DFT results

Task: estimate the HSE06 hybrid DFT result for Na2TlAgF6 in R3, no. 146.
Answer: computed least direct gap 3.55 eV, density 5.11 g/cm³ and energy above competing phases -1 meV/atom

Task: estimate the r2SCAN meta-GGA result for KHCO3 in P1, no. 1.
Answer: computed least direct gap 5.79 eV

Q: What does HSE06 hybrid DFT give for LiIO3 in P63, no. 173?
A: The computed least direct gap is 5.22 eV.

Task: estimate the HSE06 hybrid DFT result for K2HfAs6O12 in P21/c, no. 14.
Answer: computed least direct gap 4.52 eV and computed band gap with spin-orbit coupling 4.49 eV

Q: What does HSE06 hybrid DFT give for CaNb2O4 in Pbcm, no. 57?
A: The computed least direct gap is 2.36 eV.

Q: What does r²SCAN+D4 give for LiBiTe2 in P4mm?
A: The computed least direct gap is 0.87 eV.

In the lab, MgSe (zincblende, F-43m) shows a band gap of 4.0 eV.
Q: What does HSE06 hybrid DFT give for B4 MgSe?
A: The computed least direct gap is 3.69 eV.

Q: What does HSE06 hybrid DFT give for CuSiB6 in Cmce, no. 64?
A: The computed least direct gap is 1.97 eV.

Q: What does HSE06 hybrid DFT give for KCa2ScO4 in Cmmm?
A: The computed least direct gap is 5.18 eV.

Task: estimate the HSE06 hybrid DFT result for Rb2Ti2O5 in C2/m, no. 12.
Answer: computed least direct gap 5.41 eV

Q: What does HSE06 hybrid DFT give for SrMgH2F2 in Cmc21?
A: The computed least direct gap is 4.82 eV.

Measurements on SnS2 (CdI2 type (C6), P-3m1) find a smallest direct gap of 2.88 eV (direct transition, optical absorption).
Q: What does HSE06 hybrid DFT give for 4H-SnS2 in P63mc, no. 186?
A: The computed least direct gap is 2.39 eV.

Task: estimate the HSE06 hybrid DFT result for CaHgSn2O6 in R3, no. 146.
Answer: computed least direct gap 2.83 eV and density 6.97 g/cm³

Q: What does HSE06 hybrid DFT give for K3HTe in Pm-3m, no. 221?
A: The computed least direct gap is 4.14 eV.

In experiments on InTe (P63/mmc), the band gap is 1.8 eV (film, 2 layers, scanning tunnelling spectroscopy).
Q: What does HSE06 hybrid DFT give for InTe in P63/mmc, no. 194?
A: The computed least direct gap is 0.92 eV.

Q: What does vdW-DF-cx give for BiSF in Pmn21, no. 31?
A: The computed least direct gap is 1.70 eV.

Q: What does HSE06 hybrid DFT give for CsInF2 in C2/c, no. 15?
A: The computed least direct gap is 3.46 eV.

As measured, SrGeO3 (cubic perovskite, Pm-3m) has a smallest direct gap of 3.5 eV.
Q: What does HSE06 hybrid DFT give for SrGeO3 in P-1, no. 2?
A: The computed least direct gap is 5.51 eV.

Task: estimate the HSE06 hybrid DFT result for NaTlS2 in I41/amd.
Answer: computed least direct gap 2.15 eV

As measured, YPO4 (I41/amd) has a band gap of 8.1 eV.
Q: What does HSE06 hybrid DFT give for YPO4 in Cmcm, no. 63?
A: The computed least direct gap is 6.62 eV.

Task: estimate the HSE06 hybrid DFT result for MgIn2Se4 in P-42m.
Answer: computed least direct gap 2.03 eV

Task: estimate the HSE06 hybrid DFT result for NaBeBN2 in Ima2, no. 46.
Answer: computed least direct gap 4.20 eV

Task: estimate the r²SCAN+rVV10 result for Cs4GeBr3Cl3 in R3c, no. 161.
Answer: computed least direct gap 4.26 eV

Q: What does HSE06 hybrid DFT give for Cs2SrCdBr6 in R-3m?
A: The computed least direct gap is 4.46 eV.

Q: What does HSE06 hybrid DFT give for NaCaBiSe3 in C2/m, no. 12?
A: The computed least direct gap is 2.59 eV.

Q: What does HSE06 hybrid DFT give for Li4CuCl5 in I4/mmm, no. 139?
A: The computed least direct gap is 4.74 eV.

Task: estimate the HSE06 hybrid DFT result for CuZnTeI in P3m1.
Answer: computed least direct gap 2.33 eV, density 5.51 g/cm³ and energy above competing phases 14 meV/atom

As measured, Ga2O3 (β, C2/m) has a smallest direct gap of 4.9 eV (ARPES).
Task: estimate the DFT (PBEsol) result for Ga2O3 in Cc, no. 9.
Answer: computed least direct gap 2.10 eV

Q: What does r²SCAN+U give for Li2CoO2F in Cm?
A: The computed least direct gap is 2.99 eV.

Q: What does HSE06 hybrid DFT give for Rb3SnP3S8 in Cmcm?
A: The computed least direct gap is 2.41 eV.

Task: estimate the r²SCAN+rVV10 result for ScIBr in P-1.
Answer: computed least direct gap 0.41 eV

Task: estimate the HSE06 hybrid DFT result for RbAc2CuTeS3 in Cmcm.
Answer: computed least direct gap 2.57 eV